When LaCeSb2Te2 (space group P4mm, tetragonal) (-1% uniaxial strain along [100]) is calculated with PET-OMat-S (machine-learned potential), the energy relative to the unstrained cell is 0.636 meV/atom and the uniaxial stress, positive in tension is -0.688 GPa.

When Pb4SSeTe2 (space group Pmm2, orthorhombic) (+1.6% biaxial strain in the (010) plane, other dimensions held) is calculated with PBE, the hole mass (harmonic mean over directions) is 0.137 m_e, the energy relative to the unstrained cell is 4.884 meV/atom and the mean in-plane stress, positive in tension is 1.408 GPa.

When W3NbSe8 (space group Pmm2, orthorhombic) is calculated with LDA (remark: doubtful: it includes the strain energy of another functional's geometry), the formation energy is -0.67 eV/atom.

We ran PBEsol on Co6TiGe6 (space group P6/mmm, hexagonal) and found that its lattice constant a is 4.953 Å, its lattice constant c is 7.627 Å, its density is 8.578 g/cm³ and its mean distance to the nearest neighbour is 2.416 Å.

When ilmenite-type MgSnO3 (space group R-3) is calculated with PET-MAD-S 1.6 (machine-learned potential), the volume is 11.3 Å³/atom.

We ran r2SCAN+rVV10 on tungsten disulphide (WS2) (space group P6_3/mmc, hexagonal) (on the lattice of WSe2) and found that its lowest optical phonon at the zone centre (negative if imaginary) is 13.93 cm⁻¹.

We ran LDA on rhombohedral KAsF6 (space group R-3) and found that its shear modulus (Hill average) is 19.01 GPa, its Young's modulus (Hill average) is 48.63 GPa, its elastic constant C11 is 67.83 GPa, its elastic constant C12 is 24.25 GPa and its elastic constant C13 is 15.72 GPa.

We ran PBE on strontium stannate (SrSnO3) (space group P6_3mc, hexagonal) and found that its formation energy is -2.01 eV/atom.

When CuAgCl2 (space group P3m1, trigonal) is calculated with PBE, the lattice constant a is 3.938 Å, the lattice constant c is 6.913 Å, the density is 4.334 g/cm³, the mean distance to the nearest neighbour is 2.392 Å, the shortest distance from Cu to its first shell of neighbours is 2.311 Å and the longest distance from Cu to its first shell of neighbours is 2.391 Å.

We ran LDA on Zn3SeTe2 (space group P3m1, trigonal) and found that its elastic constant C13 is 35.50 GPa, its elastic constant C33 is 111.3 GPa and its elastic constant C44 is 24.36 GPa.

When CrLiS2 (space group C2/m, monoclinic) (+0.8% biaxial strain in the (001) plane) is calculated with PBEsol, the volume is 15.1 Å³/atom. In experiments on unstrained CrLiS2 (P-3m1), the volume is 15.57 Å³/atom (diffraction).

We ran PET-OMat-S (machine-learned potential) on CdBe3S3Se (space group R3m, rhombohedral) (remark: without LO-TO splitting) and found that its highest zone-center phonon frequency is 606 cm-1.

We ran r²SCAN on Na5H7Se4O18 (space group P-1, triclinic) (+1.2% biaxial strain in the (010) plane) and found that its lattice constant a is 5.994 Å, its lattice constant b is 7.189 Å, its lattice constant c is 9.952 Å, its density is 2.998 g/cm³, its mean distance to the nearest neighbour is 1.506 Å and its shortest distance from Na to its first shell of neighbours is 2.264 Å. Measurements on Na5H7Se4O18 (P-1) find a = 5.954 Å (diffraction, on the paper's own axes).

When zinc silicon nitride (ZnSiN2) (space group P3m1, trigonal) is calculated with PBE, the theoretical smallest direct gap is 0.681 eV.

When cubic barium fluoride is calculated with HSE06, the theoretical smallest direct gap is 8.607 eV. As measured, it has a smallest direct gap of 11.0 eV (far-UV reflectance).

We ran PBE on NiCoHfSi2 (space group I-4m2, tetragonal) (-3% uniaxial strain along [001]) and found that its lattice constant a is 3.779 Å, its lattice constant c is 9.405 Å, its density is 8.711 g/cm³, its mean distance to the nearest neighbour is 2.376 Å, its shortest distance from Co to its first shell of neighbours is 2.244 Å and its longest distance from Co to its first shell of neighbours is 2.244 Å.